{"compound": "monoclinic YNbO4", "system": "Si substitutional on Nb, 1 in every 4 substituted", "method": "r2SCAN meta-GGA", "calculated largest eigenvalue gap in the neighborhood of the Fermi level [eV]": 3.916, "calculated energy of the lowest unoccupied state relative to the highest occupied state [eV]": 0.000, "experiment": "undoped YNbO4 (monoclinic fergusonite, C2/c): band gap 4.56 eV (powder, 300 K, diffuse reflectance)"}
{"compound": "cubic PdSe2", "system": "(0 0 1) slab, t_film = 9.3 Å", "method": "DFT-LDA", "density of states within about 0.2 eV of the Fermi energy [states/eV per atom]": 0.467}
{"compound": "NaBaNb2O6", "space_group": "Cmmm", "system": "neutral Nb interstitial, 30-atom cell", "method": "PBEsol+DMFT", "maximum PM-phase persistent d-shell moment [μB]": 0.841, "largest instantaneous d-shell magnetic moment [μB]": 1.648}
{"compound": "ordered Sn0.125Ge0.875Se0.375Te0.625", "space_group": "Pm", "system": "P substitutional on Te (site 2 of 5), 1 in every 10 substituted", "method": "SG4", "remark": "doubtful: it includes the strain energy of another functional's geometry", "substitution energy [eV]": 0.3}
{"compound": "ordered In0.75Ga0.25Se", "space_group": "P1", "system": "neutral In on the Ga site (site 1 of 2), 32-atom simulation cell, with respect to the elemental phases", "method": "HSE06+D3(BJ)", "remark": "doubtful: it includes the strain energy of another functional's geometry", "ΔEf [eV]": 0.0}
{"compound": "BaAu4As2", "space_group": "C2/m", "system": "(1 0 0) slab, t_film = 12.0 Å", "method": "r2SCAN meta-GGA", "density of states within about 0.2 eV of the Fermi energy [states/eV per atom]": 0.180}
{"compound": "CuIn2Bi2", "space_group": "C2/c", "method": "r2SCAN meta-GGA", "density of states within about 0.4 eV of the Fermi energy [states/eV per atom]": 0.379}
{"compound": "SrCo2Ga2", "system": "(100)-oriented slab, ~10 Å thick, outermost Ga replaced by Cd", "method": "DFT (PBEsol)", "work function Φ [eV]": 3.6}
{"compound": "CaLa13Zr2", "space_group": "P4/mmm", "system": "far configuration", "method": "r2SCAN meta-GGA", "remark": "doubtful", "E(pair) − E(isolated defects) [eV]": -0.087}
{"compound": "Ge7SbSSe6Te", "space_group": "P1", "system": "dopants close together", "method": "optB88-vdW", "remark": "doubtful: it includes the strain energy of another functional's geometry", "E(pair) − E(isolated defects) [eV]": -0.320}
{"compound": "cubic Hf3N4", "system": "Ba substitutional on Hf, 1 in every 12 substituted", "method": "SevenNet-l3i5 (machine-learned potential)", "substitution energy [eV]": 6.4}
{"compound": "PNF2", "space_group": "Cmc21", "system": "Ge substitutional on P, 1 in every 8 substituted", "method": "SOGGA", "net spin magnetization integrated over the cell [μB]": 1, "maximum atom-resolved spin moment [μB]": 0.428}
{"compound": "Cs2InBiI6", "space_group": "R-3", "system": "Pb substitutional on Bi, 1 in every 4 substituted", "method": "r2SCAN meta-GGA", "remark": "doubtful", "substitution energy [eV]": -0.6}
{"compound": "Fe2Co3Ge", "space_group": "P-3m1", "system": "neutral Co vacancy (next to 5 Fe and 3 Ge), 36-atom cell", "method": "r2SCAN+rVV10", "remark": "doubtful", "density of states within about 0.4 eV of the Fermi energy [states/eV per atom]": 0.259, "spin polarization near the Fermi level [%]": 11.70}
{"compound": "Ti5Se4", "space_group": "I4/m", "system": "Te substitutional on Se, 1 in every 12 substituted", "method": "HSE06 hybrid DFT", "density of states within about 0.4 eV of the Fermi energy [states/eV per atom]": 0.540}
{"compound": "H-phase Ti2AlC", "method": "PET-OMat-S (machine-learned potential)", "average volume per atom [Å3/atom]": 14}
{"compound": "Au2ZnAl2", "space_group": "Pmmn", "system": "(0 1 0) slab, t_film = 4.3 Å", "method": "HISS+SOC", "work function Φ [eV]": 4.5}
{"compound": "FrNa2LiCu2P2", "space_group": "C2/m", "method": "HSE06 hybrid DFT", "calculated electronic band gap [eV]": 1.5}
{"compound": "Ba2Se3", "space_group": "I41md", "system": "(1 1 0) slab, t_film = 12.8 Å", "method": "DFT-LDA", "E_vac − E_VBM [eV]": 4.9}
{"compound": "ferroelectric alpha-K2ZnBr4", "system": "neutral Br vacancy (site 4 of 4), 28 atoms per supercell", "method": "DFT-LDA", "net spin magnetization integrated over the cell [μB]": 1, "maximum atom-resolved spin moment [μB]": 0.262}
{"compound": "V3Cr3W2", "space_group": "R-3m", "method": "AM05", "remark": "doubtful: it includes the strain energy of another functional's geometry", "formation energy [eV per atom]": 0.0}
{"compound": "Ba3CaNi", "space_group": "R-3m", "system": "Fe substituting for Ni, 1 in 7", "method": "DFT (PBEsol)", "density of states within about 0.4 eV of the Fermi energy [states/eV per atom]": 0.940, "spin polarization near the Fermi level [%]": -6.02, "net spin magnetization integrated over the cell [μB]": 1.774, "maximum atom-resolved spin moment [μB]": 2.388}
{"compound": "HgZn4SeS3Te", "space_group": "Pm", "method": "PET-OMat-S+D3(BJ) (machine-learned potential)", "formation energy [eV per atom]": -0.6}
{"compound": "Ti5Ir3", "space_group": "P4/mmm", "system": "Ru substitutional on Ir (site 2 of 2), 1 in every 12 substituted", "method": "DFT-LDA", "density of states within about 0.4 eV of the Fermi energy [states/eV per atom]": 0.717}
{"compound": "Y2PtSi", "space_group": "Amm2", "method": "PET-OMAD-S (machine-learned potential)", "remark": "without LO-TO splitting", "highest-frequency Γ mode without LO–TO splitting [cm⁻¹]": 297}
{"compound": "BaPd5Ga2", "space_group": "Immm", "system": "(0 1 0) slab, t_film = 10.6 Å", "method": "WC", "remark": "doubtful: it includes the strain energy of another functional's geometry", "surface energy per unit area [J m⁻²]": 1.3}
{"compound": "Ag7Sn", "space_group": "Fm-3m", "system": "Pb substituting for Sn, 1 in 4", "method": "rev-vdW-DF2", "remark": "doubtful: it includes the strain energy of another functional's geometry", "substitution energy [eV]": 0.5}
{"compound": "CdS", "space_group": "P63mc", "system": "neutral Cd vacancy (site 1 of 2), 32-atom cell", "method": "DFT (PBEsol)", "remark": "doubtful: the moment doesn't fit the electron count, so bands are partly filled on this k-mesh", "net spin magnetization integrated over the cell [μB]": 0.700, "maximum atom-resolved spin moment [μB]": 0.084}
{"compound": "stannite Cu2CdSnSe4", "system": "Ge substitutional on Sn, 1 in every 4 substituted", "method": "HSE06 hybrid DFT", "calculated energy of the lowest unoccupied state relative to the highest occupied state [eV]": 0.665}
{"compound": "TaSn4S7Se3", "space_group": "P3m1", "system": "neutral interstitial S, 45-atom simulation cell, with respect to the elemental phases", "method": "HSE06+D3(BJ)", "remark": "doubtful: it includes the strain energy of another functional's geometry", "ΔEf [eV]": 1.1}
{"compound": "Ba3YHf2O9", "space_group": "P-3m1", "system": "K substitutional on Ba (site 1 of 2), 16.7% K doping", "method": "DFT (PBEsol)", "density of states within about 0.4 eV of the Fermi energy [states/eV per atom]": 0.771}
{"compound": "Na5H4F", "space_group": "C2/m", "system": "(100) surface, 9.7 Å film", "method": "DFT (PBEsol)", "conduction band minimum below the vacuum level [eV]": 2.1}